RbCr2SbTe2 [P63/mmc]; r²SCAN+rVV10; volume: 27.5 Å³/atom
Li3Fe2PdF12 [P21/c]; r²SCAN+U; volume: 11.1 Å³/atom
NaCu3S2 [C2/m]; hybrid DFT (HSE06); net magnetic moment: 0.00 μB/atom
B20 AuBe; DFT (PBE); volume: 13.1 Å³/atom; vs measured: volume 12.71 Å³/atom (diffraction)
LiAl3P2S2 [F-43m]; DFT (r2SCAN); formation energy: -0.93 eV/atom
hexagonal CsCrCl3 [P63/mmc]; DFT (PBE); volume: 29.3 Å³/atom; vs measured: CsCrCl3 (P63mc): volume 28.38 Å³/atom (diffraction)
LiAlSe2 [Pna21]; r²SCAN+rVV10; volume: 23.0 Å³/atom
FeNbI6 [Cm]; r²SCAN+U (remark: the magnetic order is undecided); largest atomic moment: 3.63 μB; magnetisation: 0.00 T; lead of parallel spins over the best other order: -1 meV per magnetic atom
Ba2Lu2Hf2O9 [P3]; hybrid DFT (HSE06); calculated band gap: 5.14 eV
KAgO2 [P4/mmm]; DFT (r2SCAN) (remark: the magnetic order is undecided); net magnetic moment: 0.14 μB/atom
LiN3 [R-3m]; DFT (r2SCAN); net magnetic moment: 0.00 μB/atom
Rb3LiBe4As4 [P-3m1]; hybrid DFT (HSE06); calculated band gap: 1.55 eV